DFT results

BaBiO$_2$Cl (Cmcm), -1% (001) biaxial strain by DFT (LDA) => cell parameter a 5.724 Å, unit-cell parameter b 12.43 Å, c-axis length 5.654 Å, ρ$_{calc}$ 6.834 g/cm3, mean nearest-neighbour distance 2.466 Å, d$_{min}$(O–first shell) 2.175 Å; vs measured: BaBiO2Cl (Cmcm): a = 5.88, b = 12.945, c = 5.677 Å (single crystal, single-crystal X-ray diffraction, on the paper's own axes)
Ba$_2$CdB$_6$O$_{12}$ (R-3) by HSE06@PBE => calculated bandgap 6.0 eV; vs measured: band gap 4.59 eV (powder, UV-vis-NIR diffuse reflectance)
rock salt LiBr (Fm-3m) by DFT-PBE => V/N 21 Å³ per atom; vs measured: volume 20.81 Å³/atom (diffraction)
2H-SiC (P63mc), started as wurtzite by EDIP (force field) => V/N 10 Å³ per atom; vs measured: volume 10.34 Å³/atom (diffraction)
SnGe$_2$SiS$_5$ (Cm) by RPBE => calculated smallest direct gap 1.134 eV
potassium sodium telluride (K$_5$NaTe$_3$) (P-62m), in the unit cell of K$_5$NaSe$_3$ by DFT-r2SCAN => calculated bandgap 1.8 eV
ScSi$_2$NbO$_8$ (I-4m2) by LAK => ΔE$_f$ -3.2 eV per atom
t-HfO$_2$ by PBE+D3(BJ) => lowest zone-center optical phonon frequency (negative if imaginary) 60.84 cm^-1, one-third of the trace of the high-frequency dielectric tensor 5.085; vs measured: HfO2 (phase not stated): electronic permittivity 4 (refractive index squared)
KLiHI (P4mm), +3% biaxial strain in the (100) plane, other dimensions held by DFT-PBE (remark: doubtful) => hole eff. mass (directional harmonic avg.) 0.718 m₀
cubic CsPbBr$_3$ (Pm-3m) by DFT-r2SCAN => calculated smallest direct gap 2.059 eV
Mo4S7Se (P3m1) by GFN1-xTB (tight binding) (remark: doubtful: it relaxed to a cell whose proportions differ from the given one's by over 8%) => hole eff. mass (directional harmonic avg.) 1.097 m₀, modulus of rigidity (Hill average) 23.73 GPa, Hill Young's modulus E$_H$ 61.77 GPa, elastic constant C$_{11}$ 145.8 GPa, elastic constant C$_{12}$ 41.74 GPa
cesium aluminum oxide (CsAlO$_2$) (Fd-3m) by PET-OMAD-S (machine-learned potential) => V/N 17 Å³ per atom; vs measured: volume 16.60 Å³/atom (diffraction)
RuNi3Ge3Si (Pm), -1.2% biaxial strain in the (001) plane by DFT-PBEsol => longest center-to-vertex distance in the Ni coordination polyhedron 2.836 Å, perpendicular strain ε$_⊥$ along the (001) normal 1.195 %
CuSbBr$_4$ (P2/m), at 1 gigapascals by DFT-HSE06 (remark: doubtful: the step to a band edge, which was taken from another method's bands, may not hold here) => calculated bandgap 1.7 eV
SnAs$_2$S$_2$Te$_2$ (I-4m2) by PET-MAD-S 1.6 (machine-learned potential) => V/N 25 Å³ per atom
platinum nickel silicide (PtNiSi$_2$) (Pmn2$_1$) by WC => ΔE$_f$ -0.6 eV per atom
CoNi$_3$ intermetallic (R-3m), uniaxially strained by -0.5% along [0001] by DFT-PBEsol => V/N 10 Å³ per atom
ordered Sn$_{0.125}$Ge$_{0.875}$ (Amm2) by GFN1-xTB (tight binding) => near-Fermi-level density of states (DOS, window half-width ≈ 0.2 eV) 0.032 states/eV per atom
InKH$_2$O$_2$ (C2) by DFT-PBEsol (remark: doubtful: the gap is so narrow that the bands may be inverted) => hole eff. mass (directional harmonic avg.) 0.046 m₀
silver copper chromium oxide (AgCuCr$_2$O$_4$) (C2/m), [100]–[010] shear strain: +2.25% by DFT (LDA) => magnetization M 0.8 μ_B/atom
ordered In$_{0.5}$Al$_{0.5}$P (P-4m2), uniaxially strained by +0.5% along [001] by DFT-PBEsol => total energy per atom referenced to zero strain 0.116 meV atom⁻¹, uniaxial stress (tension positive) 0.336 GPa
zinc blende ZnS, uniaxially strained by +2% along [111] by DFT-PBEsol => lowest zone-center optical phonon frequency (negative if imaginary) 270.6 cm^-1, one-third of the trace of the high-frequency dielectric tensor 6.078, directionally averaged long-wavelength refractive index 2.465; vs measured: unstrained ZnS (zincblende, F-43m): electronic permittivity 5, refractive index 2.3
cesium platinum carbide (Cs$_2$PtC$_2$) (P-3m1) by DFT-PBE => lowest zone-center optical phonon frequency (negative if imaginary) 25.56 cm^-1
Ac2ZnSn (Fm-3m), +1% biaxial strain in the (001) plane, other dimensions held by DFT-r2SCAN (remark: doubtful: differences from other cells or methods may come from unequal k-meshes, smearings or other settings; without LO-TO splitting) => highest Γ-point phonon frequency 107 cm^-1
LiO$_4$I (I4$_1$/a) by PBE0@PBE => calculated smallest direct gap 5.059 eV
NaLi2F3 (P2/m), +0.5% biaxial strain in the (010) plane by DFT-PBEsol => CBM effective mass 0.72 m₀
wurtzite BP (P6$_3$mc), uniaxially strained by -1.5% along [11-20] by DFT-PBE => V/N 12 Å³ per atom; vs measured: unstrained BP (F-43m): volume 11.68 Å³/atom (diffraction)
PtCoSi (P63/mmc) by SevenNet-l3i5 (machine-learned potential) => ΔE$_f$ -0.5 eV per atom
indium gallium aluminum phosphide (In$_3$Ga$_2$AlP$_6$) (Cm), +0.75% (001) biaxial strain by DFT (LDA) => hole eff. mass (directional harmonic avg.) 0.200 m₀, total energy per atom referenced to zero strain 0.896 meV atom⁻¹, mean in-plane stress (negative in compression) 0.896 GPa
lithium titanium tungsten oxide (Li$_2$TiWO$_6$) (R3) by PBEsol+U (remark: doubtful) => CBM effective mass 1.36 m₀
platinum boride (PtB) (P6$_3$/mmc) by DFT-PBEsol => near-Fermi-level density of states (DOS, window half-width ≈ 0.2 eV) 0.400 states/eV per atom, mean Fermi speed 5.678 10⁵ m/s
ordered W$_{0.5}$Mo$_{0.5}$SSe, nanosheet, ε$_{biax}$ = +1.5% in plane by DFT-PBEsol => lowest zone-center optical phonon frequency (negative if imaginary) 112.7 cm^-1